Computed values

* cubic KLiTi4O8 (F-43m, no. 216): MACE-MPA-0 (machine-learned potential) V/N 12.1 Å3/atom
* rhombohedral Ge2SSe (R-3m, no. 166): SevenNet-l3i5 (machine-learned potential) V/N 21.6 Å3/atom
* trigonal TiGeSi2O8 (P3m1, no. 156): PET-OMAD-S (machine-learned potential) V/N 19.6 Å3/atom
* tetragonal KLaSn2O6 (P4/mmm, no. 123), +1.5% biaxial strain in the (001) plane: DFT-PBE V/N 14.2 Å3/atom
* monoclinic HfTiO4 (P2/c, no. 13), +0.8% biaxial strain in the (001) plane: PET-OMat-S (machine-learned potential) V/N 11.4 Å3/atom
* cubic PtSi (Pm-3m, no. 221): DFT (r2SCAN) V/N 14.2 Å3/atom; vs expt.: PtSi (Pnma): volume 14.79 Å³/atom (diffraction)
* tetragonal RuNiIrAl2 (I4mm, no. 107): MACE-MPA-0 (machine-learned potential) (remark: doubtful: it relaxed to a cell whose proportions differ from the given one's by over 8%) V/N 13.4 Å3/atom
* trigonal In8TeS3Se4 (P3m1, no. 156), -1% uniaxial strain along [1-100]: SevenNet-0+D3(BJ) (machine-learned potential) V/N 28.8 Å3/atom